Simulation summary

InGa3O6 (#146), -2.4% biaxial strain in the (0001) plane by GW (G0W0 from PBE) => calculated electronic band gap 4.1 eV [measured: (In0.25Ga0.75)2O3 (alloy): band gap 4.55 eV (film)]
CdSnO3 (R32) by PBE+D3(BJ) => calculated electronic band gap 0.2 eV [measured: CdSnO3 (Pnma): band gap 3.0 eV (powder)]
TiO2 (anatase) by GW (G0W0 from PBE) => calculated lowest direct band-gap energy E_dir 3.843 eV [measured: smallest direct gap 3.98 eV (anatase, experiment quoted from earlier work)]
BiLaO3 (#161), at 5 GPa by r2SCAN+rVV10 => second-order elastic constant C33 119.6 GPa, second-order elastic constant C44 19.78 GPa, ν_VRH 0.401, polycrystalline longitudinal sound velocity 4.003 km/s, polycrystalline transverse sound velocity 1.626 km/s, Debye temperature (elastic) 219.8 K
hexagonal BaTiO3, -1% biaxial strain in the (0001) plane by rigid-ion Morse (force field) => strain energy per atom 2.703 meV per atom, mean in-plane stress σ∥ (positive = tensile) -3.317 GPa
Mn (#225) by rev-vdW-DF2 => volume per atom 11 A^3/atom [measured: Mn (I-43m): volume 12.20 Å³/atom (diffraction)]
Pb2ZrSnO6 (#123), at 8 GPa by DFT-r2SCAN => effective mass of electrons 0.29 m_0
Ti3CN2 (#164), +1% biaxial strain in the (0001) plane by DFT-PBE => density of states N(E) averaged over approximately EF ± 0.2 eV 0.400 states/eV per atom, strain energy per atom 3.382 meV per atom, mean in-plane stress σ∥ (positive = tensile) 5.548 GPa
Li2TaO2 (#164), +3% shear strain between [010] and [100] by vdW-DF-cx => calculated electronic band gap 0.0 eV
WC-type NbN, -2.4% biaxial strain in the (0001) plane, other dimensions held by DFT-r2SCAN => density of states N(E) averaged over approximately EF ± 0.2 eV 0.080 states/eV per atom, strain energy per atom 33.82 meV per atom, mean in-plane stress σ∥ (positive = tensile) -21.93 GPa
ZrWMo2N4 (#164), +1.2% biaxial strain in the (0001) plane by PET-OMat-S (machine-learned potential) => volume per atom 11 A^3/atom
GeO2 (#56) by PBE+D3(BJ) (remark: doubtful: it includes the strain energy of another functional's geometry) => formation energy -1.5 eV per atom [measured: GeO2 (phase not stated): formation enthalpy -128.6 kcal/mol (298 K)]
B2NSb (#156), on the lattice of B2NAs by DFT (LDA) => density of states at the Fermi level 0.248 states/eV per atom
Al2PAs (#156), +0.75% biaxial strain in the (0001) plane by DFT-PBEsol => volume per atom 22 A^3/atom
L12 YAl3 (Pm-3m) by DFT (LDA) (remark: doubtful) => average vF 7.584 10⁵ m/s
RhHgPb4 (#97), +1.5% uniaxial strain along [100], other dimensions held by SCAN => density of states N(E) averaged over approximately EF ± 0.2 eV 0.560 states/eV per atom